crystal, symmetry, case, observed, theory, remark, result
rock-salt AgBr, No. 225, -0.5% equibiaxial strain in (111), unstrained AgBr (Fm-3m): hole mass 1.1 m_e, AM05, doubtful, directionally averaged hole effective mass (harmonic mean) 0.533 m_e
ZrTi2VSi4, No. 47, at 20 gigapascals, -, GGA-PBEsol, -, DOS within ~0.2 eV of E_F 0.555 states/eV per atom
rutile (TiO2), -, -, "C13 149.57 GPa (rutile, single crystal, 298 K), C33 484 GPa (rutile, single crystal, 298 K, adiabatic), C44 124.43 GPa (rutile, single crystal, 298 K), Poisson's ratio 0.27 (rutile), longitudinal speed of sound 9.15 km/s (rutile, polycrystal), transverse speed of sound 5.14 km/s (Voigt-Reuss-Hill average of measured elastic constants)", GGA-PBE, -, "elastic modulus C13 146.9 GPa; elastic modulus C33 471.4 GPa; elastic modulus C44 114.8 GPa; Voigt-Reuss-Hill Poisson ratio ν_VRH 0.276; speed of sound (longitudinal, polycrystalline) 9.232 km s⁻¹; transverse sound velocity v_t of the polycrystalline aggregate 5.133 km s⁻¹"
KYO2, No. 166, -, -, GGA-PBE, -, E_form -2.8 eV atom⁻¹
Ge5Si3, P3m1, at 0.5 GPa, -, GFN1-xTB (tight binding), -, V/N 23 Å³/atom
awaruite (Ni3Fe), -, -, "ordered moment 3.1 μB (single crystal, for Fe, 300 K, atomically ordered, neutron scattering)", r²SCAN, -, DOS within ~0.2 eV of E_F 0.569 states/eV per atom; average electron speed at the Fermi level 4.033 10⁵ m/s; spin polarisation of the electronic states near the Fermi level -56.11 %; largest local spin magnetic moment μ_spin 3.154 Bohr magnetons
TiPt3Se8, C2/m, "+2.4% biaxial strain in the (100) plane, other dimensions held", -, rev-vdW-DF2, -, DOS within ~0.4 eV of E_F 0.353 states/eV per atom; elastic strain energy 13.09 meV per atom; mean in-plane normal stress in the tension-positive convention 3.970 GPa
face-centered cubic Ni, -, -, "shear modulus 76 GPa (electroformed), Young's modulus 210 GPa (fcc), C11 250 GPa (298 K), C12 150 GPa (fcc, single crystal, 300 K), C44 124.7 GPa (single crystal, 293 K, adiabatic), Poisson's ratio 0.312 (polycrystal, 293 K, soft)", PET-OMat-S (machine-learned potential), -, G_Hill 93.11 GPa; Young's modulus (Voigt–Reuss–Hill average) 242.9 GPa; elastic modulus C11 283.6 GPa; elastic modulus C12 168.2 GPa; elastic modulus C44 128.4 GPa; Voigt-Reuss-Hill Poisson ratio ν_VRH 0.304
ordered Ge0.5Si0.5O2, No. 65, -, -, PBE0@PBE, -, calculated band gap 5.8 eV
FeCoB2, No. 119, -, -, GGA-PBEsol, -, lattice parameter along the a axis 2.909 Å; lattice parameter c 14.56 Å; theoretical density 7.354 g/cm^3; average nearest-neighbour interatomic distance 1.941 Å
Hf2Sn2PtS10, No. 156, -, -, DFT-LDA, -, V/N 20 Å³/atom
half-Heusler TiFeSb, -, -, -, rSCAN, doubtful, E_form -0.4 eV atom⁻¹
Zr2NbCN2, No. 8, "Cm chemical order, 56% hetero-pairs", -, GGA-PBEsol, -, V/N 13 Å³/atom
alpha-BeCl2, -, [001] axis strained uniaxially by +1.5%, -, DFT-LDA, -, directionally averaged hole effective mass (harmonic mean) 2.832 m_e
Ge3Si3N8, P-6, "+3.6% biaxial strain in the (0001) plane, other dimensions held", -, PBE0@PBE, -, calculated minimum direct energy gap 4.182 eV
AgC12, No. 191, -, -, rev-vdW-DF2, -, E_form 0.1 eV atom⁻¹
K3TeF, No. 221, +1.2% equibiaxial strain in (001), -, GGA-PBEsol, -, directionally averaged hole effective mass (harmonic mean) 0.649 m_e; elastic strain energy 1.055 meV per atom; mean in-plane normal stress in the tension-positive convention 0.581 GPa
AgCuRu2, No. 47, -, -, GGA-PBEsol, -, E_form 0.5 eV atom⁻¹
Ni3Al5, P4/mmm, +1% biaxial strain in the (001) plane, -, GGA-PBEsol, -, elastic strain energy 1.219 meV per atom; mean in-plane normal stress in the tension-positive convention 1.015 GPa
AlGa2Sb3Se9, -, isolated sheet, -, GGA-PBE, doubtful, electron affinity (EA) 5.0 eV
ordered Ti0.5Zr0.5S2, No. 156, [11-20] axis strained uniaxially by -1.5%, -, GLLB-SC, doubtful, effective mass of electrons 0.88 m_e
Co3NiSi8, No. 166, at 10 gigapascals, -, GGA-PBE, -, V/N 12 Å³/atom
ZnSiN2, No. 160, -, -, PET-OMat-S (machine-learned potential), -, G_Hill 91.64 GPa; Young's modulus (Voigt–Reuss–Hill average) 231.1 GPa; elastic modulus C11 304.6 GPa; elastic modulus C12 100.5 GPa; elastic modulus C13 75.70 GPa; elastic modulus C33 335.9 GPa
Zr3Ge3N8, No. 146, -1% equibiaxial strain in (0001), -, r²SCAN, doubtful, directionally averaged hole effective mass (harmonic mean) 2.285 m_e
MoSe2, -, "isolated sheet, in-plane ε_xx = ε_yy = +1%", -, LAK, -, IP 5.6 eV
TaVN2, P3m1, -, -, optB88-vdW, -, E_form -1.2 eV atom⁻¹
Ge4SSe3, Pm, "+2% uniaxial strain along [100], other dimensions held", -, r2SCAN+rVV10, -, elastic strain energy 0.796 meV per atom; uniaxial stress σ (positive in tension) 0.701 GPa
MgCd2Te3, No. 156, [11-20] axis strained uniaxially by +2.4%, -, GGA-PBEsol, -, lattice parameter along the a axis 4.574 Å; lattice parameter c 22.26 Å; theoretical density 5.118 g/cm^3; average nearest-neighbour interatomic distance 2.801 Å; min. Mg–1NN distance 2.790 Å; maximum first-shell bond length around magnesium 2.802 Å
K6ZnSe4, No. 186, +1.5% equibiaxial strain in (0001), -, r²SCAN, -, out-of-plane strain ε_⊥ for the (0001) orientation -1.518 %
BaSrTi2O6, No. 123, -, -, RPBE, -, effective mass of electrons 0.61 m_e
Mn2Fe3O8, No. 64, -, -, r²SCAN, -, largest local spin magnetic moment μ_spin 4.040 Bohr magnetons
ThCr2Si2-type BaCo2As2, I4/mmm, -, -, DFT-LDA, -, net magnetization 0.0 μ_B/atom